DFT results

When NdFe4B (P6/mmm) is calculated with r²SCAN (remark: 4f levels left out), the calculated bandgap is 0.00 eV. When Sr2Fe2O5 (Ima2) is calculated with HSE, the calculated bandgap is 3.25 eV. When Sr2Fe2O5 (Ima2) is measured, the band gap is 2.0 eV (film, optical transmission edge). We ran r²SCAN on KSc2Hf2N5 (R-3m) and found that its G is 106 GPa and its Young modulus is 262 GPa. When TiW4C5 (No. 187) is calculated with r²SCAN, the volume per atom is 10.3 Å³/atom. When the (2-1-16) surface of W12Te2Se11S11 (P31m) is calculated with r2SCAN+D4 (remark: may be polar), the surface energy σ is 1.16 J/m2. When Zr2Fe3Co (No. 166) is calculated with r²SCAN, the heat of formation is -0.20 eV per atom. We ran OFR2 on Hf9N4S8 (No. 164) and found that its calculated bandgap is 0.00 eV. We ran r²SCAN on Pt3Tl2 (No. 194) and found that its heat of formation is 0.03 eV per atom. We ran r²SCAN on the (01-12) surface of Ba2YBiO6 (R-3) and found that its surface energy σ is 1.04 J/m2. We ran DD-RSH-CAM on berlinite (AlPO4) (P3121) and found that its calculated bandgap is 10.95 eV. Experimentally, AlPO4 (phase not stated) has an optical gap of 8.1 eV. When Mg2WMo5Se8 (No. 1) is calculated with r²SCAN, the magnetic moment is 0.00 Bohr magnetons per atom. We ran r2SCAN+rVV10 on Na5PS4Br2 (No. 38) and found that its magnetic moment is 0.00 Bohr magnetons per atom.